Simulation summary

VSnS3Se (P3m1, no. 156) by DFT-HSE06 → maximum local spin moment 1.253 Bohr magnetons
gamma-Zn3P2O8 (P21/c) by PET-OMat-S (machine-learned potential) → average volume per atom 12.9 Å³/atom; vs measured: Zn3P2O8 (C2/c): volume 12.80 Å³/atom (diffraction)
rubidium copper oxide RbCuO (I4/mmm, no. 139) by mBJ (remark: doubtful) → hole effective mass mh* harmonically averaged over directions 1.831 m_0
Fe8Co7Ni (P4/mmm) by MEAM (force field) → GH 76.41 GPa, Hill Young's modulus EH 204.4 GPa, elastic constant C11 244.7 GPa, elastic constant C12 192.6 GPa, elastic constant C13 193.4 GPa, elastic constant C33 241.0 GPa
TaAsCl (R3m, no. 160), at 2 GPa by DFT (LDA) → calculated E_gap 0.00 eV
tin silicide SnSi2 (P6/mmm, no. 191) by PBEsol+SOC (remark: doubtful: it includes the strain energy of another functional's geometry) → energy difference ΔE with respect to the C2/m phase 244.8 meV/atom
CsSnClI2 (Pmmm), -0.5% biaxial strain in the (001) plane by DFT-PBE → calculated E_gap 1.58 eV
Zn3S2Se (P3m1, no. 156), -1.2% biaxial strain in the (11-20) plane by DFT-PBE → hole effective mass mh* harmonically averaged over directions 0.334 m_0, E(ε) − E(0) 2.652 meV/atom, direction-averaged in-plane stress σip (positive for tension) -1.534 GPa
anatase TiO2 (I41/amd, no. 141), +3% shear strain between [100] and [001] by PET-OMat-S (machine-learned potential) → E(ε) − E(0) 1.450 meV/atom, shear stress 1.310 GPa
Cd3ZnSe2Te2 (P3m1) by SevenNet-0 (machine-learned potential) → bulk modulus K 39 GPa
ordered Mg0.5Hg0.5S (P-4m2, no. 115), -1.2% biaxial strain in the (001) plane by PET-MAD-S 1.6 (machine-learned potential) → E(ε) − E(0) 0.961 meV/atom, direction-averaged in-plane stress σip (positive for tension) -0.530 GPa
Mo-Ag compound MoAg6 (Fm-3m, no. 225) by DFT-PBEsol → average volume per atom 18.6 Å³/atom
ZrNI (R-3m, no. 166), -1% biaxial strain in the (0001) plane by MACE-MPA-0+D3(BJ) (machine-learned potential) → average volume per atom 20.6 Å³/atom
WNbS2Se2 (P-6m2) by PBE+D3(BJ) → electronic density of states near the Fermi level (within about 0.2 eV) 0.472 states/eV per atom
CaCdS2O8 (Amm2, no. 38), -1.2% uniaxial strain along [100] by DFT-PBEsol → a 6.846 Å, cell parameter along the b axis 6.905 Å, c lattice constant 6.245 Å, D_calc 3.877 g/cc, mean distance to the closest neighbouring atom 1.614 Å, minimum first-shell coordination distance d_min of O 1.479 Å
sodium zinc yttrium selenide Na3ZnYSe4 (P-43m, no. 215) by HSE06@PBE → calculated minimum direct band gap 2.512 eV
niobium molybdenum nitride Nb7MoN8 (Pmm2, no. 25) by rev-vdW-DF2 → electronic density of states near the Fermi level (within about 0.4 eV) 0.217 states/eV per atom
HfZr2CN2 (Imm2, no. 44), +1.8% shear strain between [001] and [100] by DFT-PBE → mean distance to the closest neighbouring atom 2.278 Å, minimum first-shell coordination distance d_min of Hf 2.259 Å, distance from hafnium to the furthest atom in its first coordination sphere 2.332 Å
In3AlAs4 (Cm), +2.25% shear strain between [001] and [010] by DFT (LDA) (remark: doubtful: the gap is so narrow that the bands may be crossed or inverted) → calculated E_gap 0.09 eV
BaSrZr2O6 (P4/mmm), +2% biaxial strain in the (001) plane by HSE06@PBE → calculated minimum direct band gap 5.286 eV
MgZnAsF (P3m1, no. 156) by DFT-PBEsol → hole effective mass mh* harmonically averaged over directions 0.688 m_0
Li3Ni3TeO8 (R-3m), -0.8% biaxial strain in the (0001) plane by DFT-PBEsol → net magnetic moment μ 0.33 μB per atom
rhombohedral BaTiO3 (R3m, no. 160), +1.5% biaxial strain in the (0001) plane by GW (G₀W₀@PBE) → calculated E_gap 4.41 eV; vs measured: BaTiO3 (perovskite): band gap 3.2 eV (approximate, undoped)
NaNbS2 (P63/mmc) by DFT-r2SCAN (remark: without LO-TO splitting) → highest-frequency Γ mode without LO–TO splitting 413 1/cm
Zn4SeS3 (P-43m), at 15 GPa by PBE+U → calculated minimum direct band gap 2.402 eV
barium strontium titanium oxide Ba2SrTi3O9 (P4mm, no. 99), -2.4% biaxial strain in the (001) plane by DFT-PBE → electron effective mass m* 0.67 m_0
Pd-Zn-Al compound PdZnAl4 (I422, no. 97), -1.2% biaxial strain in the (100) plane by AM05 → electronic density of states near the Fermi level (within about 0.2 eV) 0.354 states/eV per atom
PbO, sheet, +2.4% uniaxial strain in its plane, at right angles to a shortest lattice vector by DFT-PBE → EA 1.93 eV
TiCo6Si2Ge4 (P-6m2, no. 187) by DFT-PBE → electronic density of states near the Fermi level (within about 0.4 eV) 0.698 states/eV per atom
indium gallium aluminum oxide InGaAl2O6 (Cm, no. 8), +1.5% uniaxial strain along [001] by DFT (LDA) (remark: doubtful) → hole effective mass mh* harmonically averaged over directions 1.127 m_0
cubic perovskite LaAlO3 by DFT-PBEsol → bulk modulus K 209 GPa; vs measured: LaAlO3 (R-3c): bulk modulus 195.8 GPa (average of Carpenter et al.'s measured elastic constants)
ordered Mg0.5Zn0.5O (Pmc21, no. 26), -1% uniaxial strain along [100] by PBE0@PBE → calculated minimum direct band gap 4.627 eV; vs measured: Mg0.5Zn0.5O (alloy, P63mc): band gap 4.5 eV (film)